According to HSE, CuNiAl$_3$ in Cmcm has a volume of 13.3 Å³/atom. According to r²SCAN, HgTl2PbBr4 in C2/m has a volume of 34.5 Å³/atom. At the r²SCAN level, CoCu$_3$Al in I4mm shows a volume of 12.0 Å³/atom. At the PET-OMat-S (machine-learned potential) level, AuIn in Cmcm shows a volume of 21.8 Å³/atom. At the GGA-PBEsol level, CoPt$_3$Cu$_3$ in R3m shows a volume of 13.1 Å³/atom. At the GGA-PBEsol level, Y$_3$PTe$_2$ in P$\bar{3}$m1 shows a volume of 26.0 Å³/atom. At the rev-vdW-DF2 level, Sb2Te2Se in Cm shows a volume of 31.0 Å³/atom. Experimentally, Sb2Te2Se (R-3m) has a volume of 30.32 Å³/atom (302 K, diffraction). According to r²SCAN, Sc3Te in Cmcm has a volume of 23.7 Å³/atom.